Simulation summary

Sc₄S₃O₄ in Amm2 / r2SCAN / volume 14.1 Å^3/atom
TaW₂B₆ in R3̄m, -0.5% uniaxial strain along [11-20] / mBEEF / volume 8.7 Å^3/atom
dhcp Pd / HSE06 / volume 14.9 Å^3/atom; vs observed: Pd (Fm-3m): volume 14.75 Å³/atom (diffraction)
AlB3N4 in P-4m2, at 12 GPa / PBEsol / volume 6.7 Å^3/atom
Cs₃SO₄H in P4̄3m / B1WC / volume 23.1 Å^3/atom
MgSc₂N in R3̄m / r2SCAN / volume 17.7 Å^3/atom
Ru₂CuAl₃ in Cmmm, at 5 GPa / r2SCAN / volume 12.8 Å^3/atom
PoGa₂S₄ in I4/m, +1.2% biaxial strain in the (001) plane / r2SCAN / volume 25.4 Å^3/atom
Ga₂B₂AsSb₃ in R3m / MACE-MPA-0 (machine-learned potential) / volume 22.2 Å^3/atom
KCu₂NbS₄ in Ama2 / HSE06 / volume 24.5 Å^3/atom
CuSnS3 in R-3, -0.75% uniaxial strain along [0001] / r2SCAN+D3(BJ) / volume 20.6 Å^3/atom
Na₃VO₈ in I4̄2m / LDA+U / volume 10.7 Å^3/atom
VTa in P4/nmm / LDA / volume 15.0 Å^3/atom
Al₂SbBi in I4̄2d / r2SCAN / volume 30.8 Å^3/atom
LiAg₂Si in Fm3̄m / MACE-MPA-0 (machine-learned potential) / volume 15.6 Å^3/atom
VRu in P4/nmm / AM05 / volume 13.1 Å^3/atom; vs observed: VRu (Pm-3m): volume 13.37 Å³/atom (diffraction)